Formula, Symmetry, System, Method, Remark, Result, observed
Mn5Si3, P63/mcm, -, PET-MAD-S 1.6 (machine-learned potential), -, volume 11 Å³ per atom, volume 12.44 Å³/atom (diffraction)
Ga2Al5P4As3, R3m, "+1.5% biaxial strain in the (10-10) plane, other dimensions held", PET-OMAD-S (machine-learned potential), -, "energy relative to the unstrained cell 5.144 meV/atom; mean in-plane stress, positive in tension 2.520 GPa", -
monoclinic strontium aluminate, -, biaxially strained by -1.5% in the (010) plane, TM, -, median energy of the optical transitions 10.72 eV, -
SnZnY, P6₃/mmc, -, PBEsol, -, volume 22 Å³ per atom, -
CH₃Cl, P2₁/c, at p = 2 GPa, LDA, -, mean electron effective mass 1.49 electron masses, -
ZrHfLa₄O₁₀, Amm2, -, r2SCAN, -, onset of strong absorption (10 per μm) 5.236 eV; reflectance at 589 nm 11.34 %; refractive index at 589 nm 2.016; extinction coefficient at 589 nm 0.000; refractive index at 193 nm 2.491; extinction coefficient at 193 nm 1.065, -
Zn₄ScHf, P6₃mc, -, HSE06, -, density of states within about 0.4 eV of the Fermi level 0.667 states/eV per atom, -
CoIrZr₂, R-3m, applied [110]–[001] shear of +2.25%, MACE-MPA-0 (machine-learned potential), -, energy relative to the unstrained cell 1.184 meV/atom; shear stress 0.971 GPa, -
joséite-B (Bi₄Te₂S), -, -, LDA, -, bulk modulus 47 GPa, -
Al₂Cu₂ZnS₆, P1, -, PET-OMat-S (machine-learned potential), -, bulk modulus 44 GPa, -
Ga3Al2P4Sb, Imm2, "+4.5% biaxial strain in the (001) plane, other dimensions held", MN15, -, computed band gap 2.6 eV, -
PbBa₂S₃, P-3m1, "P-3m1-ordered, unlike-pair fraction 17%", HSE06, -, volume 31 Å³ per atom, -
W₅Ta₄Cu, P4/mmm, -, EAM (force field), -, shear modulus (Hill average) 100.5 GPa; Young's modulus (Hill average) 264.4 GPa; elastic constant C11 354.3 GPa; elastic constant C12 185.9 GPa; elastic constant C13 184.2 GPa; elastic constant C33 327.2 GPa, -
SrZrSbPO8, Cm, -, r2SCAN, -, volume 15 Å³ per atom, -
GaSc₃O, Pm-3m, -, MACE-MPA-0 (machine-learned potential), without LO-TO splitting, highest zone-center phonon frequency 433 cm⁻¹, -
LiRhCo2C, P4/mmm, -, SevenNet-0 (machine-learned potential), without LO-TO splitting, highest zone-center phonon frequency 641 cm⁻¹, -
Ni₇Ta, Fm-3m, -, mBEEF, -, net magnetic moment 0.3 μB per atom, -
Al₅Pd₄Co, P4/mmm, -, PBEsol, -, density of states within about 0.2 eV of the Fermi level 0.353 states/eV per atom; spin polarisation near the Fermi level -0.10 %; largest spin moment on one atom 0.620 μB, -
TiHf₃Ba₄O₁₁, P4mm, -, MACE-MPA-0 (machine-learned potential), -, volume 15 Å³ per atom, -
Ga₂Fe₅Cr, I4/mmm, -, r2SCAN, doubtful: it relaxed to a cell whose proportions differ from the given one's by over 8%; without LO-TO splitting, highest zone-center phonon frequency 298 cm⁻¹, -
Cu₆TiY₂, P6/mmm, -, mBEEF, -, density of states within about 0.2 eV of the Fermi level 0.754 states/eV per atom, -
cadmium zirconate (CdZrO₃), Pnma, at p = 5 GPa, r2SCAN, -, volume 12 Å³ per atom, -
Mn5InAl4, P4/mmm, -, r2SCAN, doubtful: it includes the strain energy of another functional's geometry, formation energy -0.2 eV per atom, -
CrCa₂SbO₆, C2/m, -, HSE06, -, net magnetic moment 0.3 μB per atom, "CrCa2SbO6 (P21/c): saturation moment per atom 0.236 μB (powder, 5 K, magnetometry)"
C6H11NO2, P-1, +0.5% uniaxial strain along [010], r²SCAN+D3(BJ), doubtful: a label or description may not fit the structure that was computed, mean transverse strain -0.135 %, -
CuSrO₆I, P-31c, -, PET-OMat-S (machine-learned potential), -, volume 14 Å³ per atom, -
Pd₃Ni₂Pt₄, Immm, -, r2SCAN, -, net magnetic moment 0.4 μB per atom, -
ZnCdGeSe₄, I-4, biaxially strained by -1.5% in the (001) plane, HSE06, -, volume 26 Å³ per atom, -
Ni₇Mn, Fm-3m, at p = 4 GPa, MEAM (force field), -, volume 11 Å³ per atom, -
lithium carbodiimide (Li₂CN₂), I4/mmm, biaxially strained by -1% in the (001) plane, r2SCAN, -, "hole mass (harmonic mean over directions) 1.134 m_e; energy relative to the unstrained cell 0.687 meV/atom; mean in-plane stress, positive in tension -0.723 GPa", -
HgCu₂GeS₄, Ama2, -, r2SCAN, -, density of states within about 0.4 eV of the Fermi level 0.333 states/eV per atom; energy relative to the I-42m order 102.3 meV/atom, -
TbPtC2, Amm2, -, PBEsol, -, net magnetic moment 1.4 μB per atom, -